At the LDA level, an isolated sheet of Sn2SSe (space group Amm2, orthorhombic) (4 layers thick) (remark: doubtful) shows an ionization potential of 4.2 eV.

At the PBE+D3 level, an isolated sheet of Bi3SbS3Te3 (space group Pm, monoclinic) (1-layer) (remark: doubtful) shows an electron affinity of 4.7 eV.

According to HSE, a (001)-oriented film of SrS (around 9 Å in thickness) has a calculated bandgap of 3.4 eV.

At the optB86b-vdW level, the (100) facet of LaNiBP (space group P4/nmm, tetragonal) (12.1 Å thick) shows a work function Φ of 3.6 eV.

According to GGA-PBE, the (11-20) facet of AgCuAl (space group R3m, rhombohedral) (4.3 Å thick) has a mean nearest-neighbour (NN) spacing of 2.537 angstrom, an extent of the slab's atomic coordinates along the surface normal of 2.937 angstrom and a closest atom–atom distance of 2.399 angstrom.

At the optB88-vdW level, delta′-NbN shows a mean density of states in a window of roughly ±0.2 eV centred on EF of 0.200 states/eV per atom and an avg. Fermi velocity vF of 4.608 10⁵ m/s.

According to GGA-PBEsol, TaNbC2 (space group Pmm2, orthorhombic) has a calculated bandgap of 0.0 eV.

According to GGA-PBE, the (10-10) surface of V2AlC MAX phase (space group P63/mmc) (7.6 Å film) has a work function Φ of 4.0 eV.

According to HSE06@PBE, an isolated sheet of r-BN (space group R3m, rhombohedral) (1-layer) has an ionization potential of 6.6 eV.

According to r²SCAN+D3(BJ), an isolated sheet of Hf2Zr3S10 (space group C2/m, monoclinic) (2 layers thick) (remark: doubtful: differences from other cells or methods may come from unequal k-meshes, smearings or other settings) has a hole effective mass (harmonic mean over directions) of 0.281 m0.

According to revTPSS, the (100) facet of CsCNS (space group Pnma, orthorhombic) (7.9 Å thick) has an ionization potential of 5.5 eV.

According to GGA-PBE, a Mg substitutional on Na in NaLaO2 (space group I41/amd, tetragonal) (substituted fraction x = 1/8) has a unit-cell parameter a of 4.782 angstrom, a unit-cell parameter c of 11.83 angstrom, an average nearest-neighbor distance at the 4-coordinate dopant site of 2.081 angstrom and a change in average atomic volume of 1.039 %.

According to rev-vdW-DF2, a Bi substitutional on Se (next to 3 W) in WTaSe2Te2 (space group P3m1, trigonal) (substituted fraction x = 1/8) has a unit-cell parameter a of 3.523 angstrom, a unit-cell parameter c of 13.47 angstrom, an average nearest-neighbor distance at the 3-coordinate dopant site of 2.848 angstrom and a change in average atomic volume of 1.311 %.

At the WC level, a (100)-oriented film of Nb2Mo3 (film thickness ~13 Å, {211}-oriented with respect to the parent cubic axes, Ta in place of the outermost Mo) shows a mean density of states in a window of roughly ±0.2 eV centred on EF of 0.866 states/eV per atom.

According to HSE06@PBE, the (100) surface of LiAg3Cl4 (space group C2/m) (12.8 Å film) has a calculated direct band gap of 3.081 eV.

According to GGA-PBEsol, a C substitutional on N (3-fold site) in MgSiN2 (space group P3m1, trigonal) (substituted fraction x = 1/18) has a substitution energy E_sub of 2.6 eV.

At the GGA-PBEsol level, a neutral vacancy on the Si sublattice (site 2 of 5) in Co3Ni2Si10 (space group C2/m, monoclinic) (supercell of 45 atoms) shows a mean density of states in a window of roughly ±0.4 eV centred on EF of 0.261 states/eV per atom.

According to PET-OMat-S (machine-learned potential), the (100) surface of BaHfTe3 (space group Pnma) (12.0 Å film) has a specific surface energy of 0.3 J/m².

According to GGA-PBE, the (10-10) facet of ZnGeN2 (space group R-3m, rhombohedral) (3.5 Å thick) has a specific surface energy of 1.3 J/m².

Measurements on InP (F-43m) find a band gap of 1.3 eV (sphalerite). According to HSE, zinc-blende InP (space group F-43m, cubic) has a calculated bandgap of 1.0 eV.

As measured, WSSe (P3m1) has an optical gap of 1.9 eV (film, 1 layer, 0 K, photoluminescence). At the LDA level, an isolated sheet of WSSe (space group P-3m1, trigonal) (2 layers thick) shows a calculated bandgap of 1.0 eV.

According to GGA-PBEsol, Co2Ni3Cu (space group Cm, monoclinic) has a total magnetic moment per atom of 0.9 μ_B/atom.

According to GGA-PBE, the (11-20) facet of NiAs-type CrTe (space group P63/mmc, hexagonal) (8.2 Å thick) has a work function Φ of 4.3 eV.

According to GGA-PBEsol, the (100) facet of TiSi (space group Cmmm, orthorhombic) (5.4 Å thick) has a specific surface energy of 1.8 J/m².